DFT results

Co$_{5}$NiPd$_{2}$ in R3m, rhombohedral by GGA-PBEsol -> unit-cell parameter a 2.562 Å, lattice parameter c 49.21 Å, ρ$_{calc}$ 10.09 g cm⁻³, mean NN distance 2.461 Å
alpha-CF$_{4}$, at p = 1 GPa by HSE06+D3 -> unit-cell parameter a 8.295 Å, b 4.150 Å, lattice parameter c 8.068 Å, ρ$_{calc}$ 2.408 g cm⁻³, mean NN distance 1.325 Å, shortest F–neighbor distance in the first coordination shell 1.324 Å; vs measured: CF4 (C2/c): a = 8.435, b = 4.32, c = 8.48 Å (diffraction, on the paper's own axes)
ordered Hf$_{0.25}$Ti$_{0.75}$O$_{2}$ in Cm, monoclinic, (100) plane strained biaxially by -2% by r²SCAN -> unit-cell parameter a 10.79 Å, b 3.768 Å, lattice parameter c 7.503 Å, ρ$_{calc}$ 5.221 g cm⁻³, mean NN distance 1.922 Å, shortest Hf–neighbor distance in the first coordination shell 1.972 Å
AlTi$_{5}$Zn$_{2}$ in I4/mmm, tetragonal by r²SCAN -> unit-cell parameter a 3.991 Å, lattice parameter c 15.96 Å, ρ$_{calc}$ 5.187 g cm⁻³, mean NN distance 2.797 Å
Ba$_{2}$O$_{7}$Sn$_{2}$Sr in I4/mmm, tetragonal, at p = 10 GPa by HSE -> unit-cell parameter a 4.022 Å, lattice parameter c 20.89 Å, ρ$_{calc}$ 6.995 g cm⁻³, mean NN distance 2.165 Å
C$_{16}$H$_{12}$N$_{2}$O$_{8}$PtS$_{4}$ in P$\bar{1}$, triclinic, at p = 8 GPa by r²SCAN+D3(BJ) -> unit-cell parameter a 7.192 Å, b 7.165 Å, lattice parameter c 8.732 Å, ρ$_{calc}$ 2.972 g cm⁻³, mean NN distance 1.213 Å, shortest Pt–neighbor distance in the first coordination shell 2.265 Å; vs measured: C16H12N2O8PtS4 (P-1): a = 7.701, b = 8.451, c = 8.682 Å (173 K, X-ray diffraction, on the paper's own axes)
Sc8SnGe3N2 in Amm2 by r²SCAN -> unit-cell parameter a 6.046 Å, b 6.044 Å, lattice parameter c 14.42 Å, ρ$_{calc}$ 4.565 g cm⁻³, mean NN distance 2.391 Å
Co$_{2}$La$_{6}$Ni in P$\bar{3}$1m, trigonal by r²SCAN -> unit-cell parameter a 7.033 Å, lattice parameter c 6.685 Å, ρ$_{calc}$ 5.856 g cm⁻³, mean NN distance 2.764 Å
RuTa$_{15}$ in Pm$\bar{3}$m, cubic, at p = 10 GPa by r²SCAN -> unit-cell parameter a 6.480 Å, ρ$_{calc}$ 17.18 g cm⁻³, mean NN distance 2.785 Å, shortest Ru–neighbor distance in the first coordination shell 2.763 Å, longest Ru bond length in the first coordination shell 2.763 Å, relative volume variation -4.255 %
PtCu5Al4 in P3m1 by GGA-PBEsol -> unit-cell parameter a 2.705 Å, lattice parameter c 21.25 Å, ρ$_{calc}$ 7.658 g cm⁻³, mean NN distance 2.566 Å
ordered Hf$_{3}$Te$_{0.75}$S$_{0.25}$ in P1, triclinic, (001) plane strained biaxially by +3.6% by r²SCAN -> unit-cell parameter a 5.669 Å, b 8.600 Å, lattice parameter c 8.176 Å, ρ$_{calc}$ 11.94 g cm⁻³, mean NN distance 2.821 Å, shortest Hf–neighbor distance in the first coordination shell 2.659 Å
CuNb$_{3}$Ru$_{4}$ in I4/mmm, tetragonal by GGA-PBEsol -> unit-cell parameter a 4.393 Å, lattice parameter c 12.23 Å, ρ$_{calc}$ 10.51 g cm⁻³, mean NN distance 2.627 Å
CuN$_{2}$Nb in R$\bar{3}$m, rhombohedral by HSE -> unit-cell parameter a 3.134 Å, lattice parameter c 17.38 Å, ρ$_{calc}$ 6.216 g cm⁻³, mean NN distance 1.913 Å; vs measured: a = 3.142, c = 17.385 Å (powder)
MnNiO$_{8}$Sb$_{2}$ in Cmmm, orthorhombic by r²SCAN -> unit-cell parameter a 6.367 Å, b 6.524 Å, lattice parameter c 6.154 Å, ρ$_{calc}$ 6.302 g cm⁻³, mean NN distance 1.939 Å
O$_{6}$ThTiZr in Cm, monoclinic, -1.6% uniaxial strain parallel to [100] by HSE -> unit-cell parameter a 10.09 Å, b 3.901 Å, lattice parameter c 7.127 Å, ρ$_{calc}$ 6.314 g cm⁻³, mean NN distance 1.987 Å, shortest Th–neighbor distance in the first coordination shell 2.302 Å
C$_{4}$SiTa$_{2}$Zr in R3m, rhombohedral by r²SCAN -> unit-cell parameter a 3.141 Å, lattice parameter c 30.81 Å, ρ$_{calc}$ 10.02 g cm⁻³, mean NN distance 2.179 Å